Computed values

When CdMnSSe (#8) (ε_biax = -1.5% in the (001) plane) is calculated with optB88-vdW, the largest atomic spin magnetic moment is 4.496 Bohr magnetons, the strain energy is 2.194 meV/atom and the average in-plane stress (tensile positive) is -0.888 GPa.
When Mn₂O₃ (manganese(III) oxide) (#167) (ferromagnetic order) is calculated with PBE+U, the largest atomic spin magnetic moment is 3.405 Bohr magnetons. In experiments on Mn2O3 (Pbca), the ordered moment is 3.5 μB (for Mn, 2 K, neutron powder diffraction).
We ran r2SCAN on Co₇SnO₁₂ (#148) and found that its largest atomic spin magnetic moment is 1.730 Bohr magnetons.
When CuGa₂O₄ (copper(II) gallate) (#227) is calculated with PBEsol (remark: not the ground state), the largest atomic spin magnetic moment is 0.565 Bohr magnetons.
We ran PBE on Nb₇Ni₆B₈ (#175) and found that its largest atomic spin magnetic moment is 0.000 Bohr magnetons.
We ran PW91 on MnTe (manganese telluride) (#225) ((111)-layered antiferromagnetic order) and found that its largest atomic spin magnetic moment is 4.004 Bohr magnetons. In experiments on MnTe (NiAs type, P63/mmc), the ordered moment is 5 μB (for Mn).
When V₄Tl₃O₈ (#59) is calculated with r2SCAN, the largest atomic spin magnetic moment is 1.720 Bohr magnetons.
When AgCrSe₂ (silver chromium diselenide) (#160) (ε_biax = +0.5% in the (0001) plane) is calculated with PBE, the largest atomic spin magnetic moment is 2.844 Bohr magnetons, the strain energy is 0.292 meV/atom and the average in-plane stress (tensile positive) is 0.433 GPa. Measurements on AgCrSe2 (R3m) find an ordered moment of 2.53 μB (for Cr, at 1.5 K, by neutron diffraction, on a powder).
We ran r2SCAN on perovskite rubidium manganese fluoride (#221) (ε_biax = +2.4% in the (001) plane) and found that its largest atomic spin magnetic moment is 4.585 Bohr magnetons and its average in-plane stress (tensile positive) is 2.919 GPa.
When NaMnS₂O₈ (#150) is calculated with PBE+U, the largest atomic spin magnetic moment is 4.380 Bohr magnetons.
When NiO₈ICl (#146) is calculated with HSE06, the largest atomic spin magnetic moment is 1.723 Bohr magnetons.
We ran r2SCAN+rVV10 on H2NiO2 (P-3m1) (+0.75% biaxial strain in the (0001) plane) and found that its largest atomic spin magnetic moment is 1.688 Bohr magnetons, its strain energy is 0.533 meV/atom and its average in-plane stress (tensile positive) is 1.886 GPa. Experimentally, unstrained H2NiO2 (beta, brucite type, P-3m1) has an ordered moment of 2 μB (powder, for Ni, neutron diffraction).